{"compound": "BaCl2", "space_group": "P-3m1, #164", "measured": "BaCl2 (Pnma): formation enthalpy -856.6 kJ/mol (298.15 K)", "method": "PET-OMAD-S+D3(BJ) (machine-learned potential)", "energy of formation [eV/atom]": -2.58}
{"compound": "NiNaKF5", "space_group": "C2/m, #12", "method": "PBE+U", "largest spin moment on one atom [μB]": 2.300}
{"compound": "Zr5CuPb3", "space_group": "P63/mcm", "system": "at 1 GPa", "method": "PBE", "lowest optical phonon at the zone centre (negative if imaginary) [cm⁻¹]": 40.91}
{"compound": "GaN", "space_group": "P63/mmc, #194", "measured": "GaN (P63mc): volume 11.52 Å³/atom (diffraction)", "method": "GFN1-xTB (tight binding)", "volume [Å³/atom]": 11.3}
{"compound": "SnZn2GeO6", "space_group": "R3, #146", "method": "rigid-ion Morse (force field)", "remark": "without LO-TO splitting", "top optical phonon [cm-1]": 842}
{"compound": "Al2GaInN4", "space_group": "Pm, #6", "system": "-0.75% uniaxial strain parallel to [100]", "method": "PBEsol", "remark": "without LO-TO splitting", "top optical phonon [cm-1]": 726}
{"compound": "AgW", "space_group": "Cmmm, #65", "method": "PBEsol", "density of states within about 0.2 eV of the Fermi level [states/eV per atom]": 0.666, "mean Fermi velocity [10⁵ m/s]": 5.763}
{"compound": "InAgAsCl", "space_group": "P3m1, #156", "system": "(0001) biaxial strain, ε = +1%", "method": "r²SCAN", "remark": "without LO-TO splitting", "top optical phonon [cm-1]": 231}
{"compound": "Sn2SrBaS6", "space_group": "Imm2, #44", "method": "PBEsol", "volume [Å³/atom]": 24.4}
{"compound": "AuMn", "space_group": "C2/m, #12", "system": "-1.5% biaxial strain in (100), no Poisson relaxation", "measured": "unstrained AuMn (body-centred tetragonal, c/a < 1, P4/mmm): ordered moment 4.2 μB (for Mn)", "method": "PBE", "density of states within about 0.4 eV of the Fermi level [states/eV per atom]": 0.767, "largest spin moment on one atom [μB]": 3.558}
{"compound": "WHfN", "space_group": "Cm, #8", "method": "vdW-DF-C09", "density of states within about 0.2 eV of the Fermi level [states/eV per atom]": 0.315}
{"compound": "Ti2ZrBa3O9", "space_group": "P4mm, #99", "system": "(001) biaxial strain, ε = +1%", "method": "PBEsol", "energy relative to the unstrained cell [meV/atom]": 2.182, "mean in-plane stress, positive in tension [GPa]": 2.800}